{"compound": "magnesium tin chloride (MgSnCl6)", "space_group": "#149", "method": "MGGAC", "computed smallest direct gap [eV]": 3.077}
{"compound": "C24H16F4I2N2", "space_group": "#2", "method": "LDA", "computed smallest direct gap [eV]": 3.043}
{"compound": "MgZn3S2TeSe", "space_group": "Pm", "method": "HSE06", "computed smallest direct gap [eV]": 2.133}
{"compound": "CaTiAs2O8", "space_group": "C2/m", "method": "WC", "computed smallest direct gap [eV]": 2.013}
{"compound": "BeCdGe2P4", "space_group": "#82", "method": "HSEsol", "computed smallest direct gap [eV]": 1.966}
{"compound": "magnesium tin oxide (MgSn5O6)", "space_group": "#99", "system": "at 3 gigapascals", "method": "PBE0@PBE", "computed smallest direct gap [eV]": 2.572}
{"compound": "Au2MgSiSeTe3", "space_group": "P1", "method": "TPSSh", "computed smallest direct gap [eV]": 1.669}
{"compound": "strontium scandium oxide (Sr3Sc2O6)", "space_group": "#139", "system": "sheared by +6.75% between the [100] and [001] axes", "method": "r2SCAN+rVV10", "computed smallest direct gap [eV]": 2.956}
{"compound": "C20H10N4O2", "space_group": "#2", "system": "at 2 gigapascals", "method": "HSE06+D3(BJ)", "computed smallest direct gap [eV]": 1.759, "hole mass (harmonic mean over directions) [m_e]": 2.492}
{"compound": "InGeP", "space_group": "#156", "system": "(0001) biaxial strain, ε = -0.75%", "method": "r2SCAN", "computed smallest direct gap [eV]": 0.381}
{"compound": "Zn4HfGeO8", "space_group": "C2/m", "method": "PBEsol", "computed smallest direct gap [eV]": 1.742}
{"compound": "potassium sodium strontium chloride (KNaSr2Cl6)", "space_group": "#146", "system": "+2.25% strain along [11-20], no Poisson relaxation", "method": "r2SCAN", "computed smallest direct gap [eV]": 5.946}
{"compound": "Ag2GeS3", "space_group": "Cc", "system": "-3% biaxial strain in the (001) plane", "observed": "unstrained Ag2GeS3 (Cmc21): smallest direct gap = 2.13 eV (powder, UV-vis diffuse reflectance)", "method": "PBEsol", "computed smallest direct gap [eV]": 0.260}
{"compound": "GaAl3BP5", "space_group": "#160", "system": "(10-10) biaxial strain, ε = +1%", "method": "r2SCAN", "computed smallest direct gap [eV]": 1.232}
{"compound": "In4AlP4Sb", "space_group": "#160", "system": "-1% [0001] uniaxial strain", "method": "HSE06", "computed smallest direct gap [eV]": 0.194}
{"compound": "Al6SbAs5", "space_group": "#146", "method": "PBEsol", "computed smallest direct gap [eV]": 1.303}
{"compound": "ordered Ga0.5Al0.5Bi", "space_group": "#25", "system": "(001) biaxial strain, ε = -1.5%", "method": "r2SCANh", "computed smallest direct gap [eV]": 0.184}
{"compound": "cesium tin lead selenide (Cs2SnPbSe6)", "space_group": "#1", "system": "(001) biaxial strain, ε = +2%", "method": "LDA", "computed smallest direct gap [eV]": 0.485}
{"compound": "strontium palladium chloride (SrPdCl6)", "space_group": "#166", "method": "HLE17", "computed smallest direct gap [eV]": 0.770}
{"compound": "CsSbF4", "space_group": "#5", "method": "HSE06", "computed smallest direct gap [eV]": 5.662, "hole mass (harmonic mean over directions) [m_e]": 3.831}
{"compound": "LaBrClI", "space_group": "#2", "method": "PBEsol", "computed smallest direct gap [eV]": 2.654}
{"compound": "HfV3O6", "space_group": "R-3", "system": "-0.8% biaxial strain in the (0001) plane", "method": "HSE06", "computed smallest direct gap [eV]": 2.374, "energy relative to the unstrained cell [meV/atom]": 1.475, "mean in-plane stress, positive in tension [GPa]": -2.326}
{"compound": "GaS", "space_group": "Pnnm", "system": "started as Pnnm", "observed": "GaS (P63/mmc): smallest direct gap = 2.83 eV (single crystal, 298 K, peak position, possibly excitonic, reflection peak)", "method": "HSE06", "computed smallest direct gap [eV]": 3.235}
{"compound": "cadmium aluminum bromide (CdAlBr5)", "space_group": "#71", "method": "HSE12", "computed smallest direct gap [eV]": 1.710}
{"compound": "barium calcium silver arsenide (BaCaAg2As2)", "space_group": "#164", "system": "-0.75% [11-20] uniaxial strain", "method": "GW (G0W0@HSE06)", "computed smallest direct gap [eV]": 0.483}
{"compound": "niobium molybdenum oxide (Nb2MoO8)", "space_group": "#35", "method": "GW (G0W0@PBE)", "computed smallest direct gap [eV]": 2.905, "median energy of the optical transitions [eV]": 6.623}
{"compound": "rubidium lanthanum yttrium telluride (Rb2LaYTe4)", "space_group": "#10", "method": "HSEsol", "computed smallest direct gap [eV]": 2.073, "hole mass (harmonic mean over directions) [m_e]": 0.396}
{"compound": "C6H6BrN", "space_group": "#11", "system": "at 1.5 gigapascals", "method": "HSE06+D3(BJ)", "computed smallest direct gap [eV]": 4.816}
{"compound": "GeSiO3", "space_group": "#13", "method": "r2SCAN", "computed smallest direct gap [eV]": 3.779}
{"compound": "ordered Cd0.75Hg0.25S", "space_group": "#25", "method": "evGW0@r2SCAN", "computed smallest direct gap [eV]": 1.615}
{"compound": "C16H4Cl4N4", "space_group": "#2", "system": "at 2 gigapascals", "method": "rev-vdW-DF2", "computed smallest direct gap [eV]": 1.570}
{"compound": "POI3", "space_group": "#31", "system": "+1.5% [001] uniaxial strain", "method": "HSE06+D3", "remark": "doubtful: the differences between the cells may be largely numerical noise or rounding", "computed smallest direct gap [eV]": 3.263}